DFT results

According to LC-ωPBE, monoclinic PbGeAs₂O₈ [C2/m, #12] (on the lattice of BaGeAs2O8) has a computed band gap of 10.44 eV.

At the GGA-PBEsol level, orthorhombic Au₆InSn [Cmmm, #65] shows a volume of 18.7 Å³/atom.

According to GGA-PBEsol, tetragonal Rh₅Zn₄Al [P4/mmm, #123] has a lowest optical phonon at the zone centre (negative if imaginary) of 72.36 cm⁻¹.

At the r2SCAN+D3(BJ) level, monoclinic HfSe₃ [P2₁/m, #11] (+2% uniaxial strain along [100]) shows a computed band gap of 0.59 eV. Measurements on unstrained HfSe3 (P21/m) find a band gap of 1.02 eV.

At the r²SCAN level, Nb2Mn3Co [R-3m] shows a density of states within about 0.2 eV of the Fermi level of 0.990 states/eV per atom.

According to HSEsol, monoclinic RuNi₂Cu₃ [Pm, #6] (+2% biaxial strain in the (010) plane) has a density of states within about 0.2 eV of the Fermi level of 0.499 states/eV per atom.

According to SevenNet-0 (machine-learned potential), TiNb2WCo2 [I4mm] has a volume of 15.1 Å³/atom.

According to PET-OMat-S (machine-learned potential), tetragonal ZnIn₂GeAs₄ [I-42m, #121] has a bulk modulus of 53 GPa.

According to PBEsol0, thortveitite-type Mg₂As₂O₇ (+1% uniaxial strain along [010]) has a computed smallest direct gap of 6.023 eV and a median energy of the optical transitions of 13.30 eV.

At the DFT-LDA level, tetragonal CaCu₂Sn₂ [I4/mmm, #139] shows a density of states within about 0.2 eV of the Fermi level of 0.339 states/eV per atom.

At the rVV10 level, monoclinic C₇H₅IO₂ [P2₁, #4] shows a mean electron effective mass of 4.21 m_e.

At the HSE level, hexagonal Mg₃PN₃ [P6₃/mmc, #194] (at 3 GPa) shows a computed band gap of 0.00 eV.